evGW0 predicts that tetragonal AuCsSe2 [No. 127] has a theoretical band gap of 2.0 eV.
GGA-PBEsol gives orthorhombic PtCaGe [No. 62] a theoretical band gap of 0.0 eV.
r²SCAN+rVV10 predicts that orthorhombic Th2CsSe6 [No. 71] has a V/N of 31 Å3/atom.
HSE predicts that CdGeO3 perovskite [Pnma] has a theoretical band gap of 2.9 eV.
r²SCAN+rVV10 predicts that orthorhombic NiK2Te [No. 63] has a magnetic moment per atom of 0.0 μ_B/atom.
r²SCAN predicts that BeGaAlSe4 [I-4] has an enthalpy of formation of -0.9 eV atom⁻¹.
r²SCAN predicts that tetragonal ThYSbTe [No. 123] has a mass density of 7.63 g/cc, an energy relative to competing phases of 44 meV/atom, a cohesion energy of 5.02 eV atom⁻¹ and a DOS at EF of 0.70 per eV per atom.
r²SCAN+rVV10 predicts that monoclinic caesium hexachloroantimonate [No. 15] has a V/N of 29 Å3/atom.
r²SCAN+rVV10 gives orthorhombic HfCs2S3 [No. 63] (remark: without LO-TO splitting) an ω_max(Γ) of 397 1/cm.
r²SCAN+rVV10 predicts that tetragonal CaCs2SiTe4 [No. 121] has a V/N of 39 Å3/atom.
Boltzmann equation in r²SCAN predicts that monoclinic Dy2OS2 [No. 14] (temperature: 300, grain: 5) has an isotropic average of the lattice thermal conductivity tensor at 300 K (Boltzmann transport, r2SCAN meta-GGA) of 3.75 W/(m K), a smallest eigenvalue of the κL tensor at 300 K (r2SCAN-BTE) of 3.17 W/(m K), a lattice thermal conductivity anisotropy ratio κ_max/κ_min at 300 K (BTE, r2SCAN) of 1.36, a r2SCAN BTE mode-averaged phonon linewidth normalized by frequency at 300 K of 1.5 %, an off-diagonal share of the lattice thermal conductivity at 300 K from r2SCAN Boltzmann transport of 6 % and a r2SCAN-BTE mean phonon thermal conductivity κph at 300 K with 5 nm grains of 0.98 W/(m K).
HSE gives AgTaO3 [R-3c] a V/N of 12 Å3/atom. As measured, AgTaO3 (R3c) has a volume of 12.10 Å³/atom (diffraction).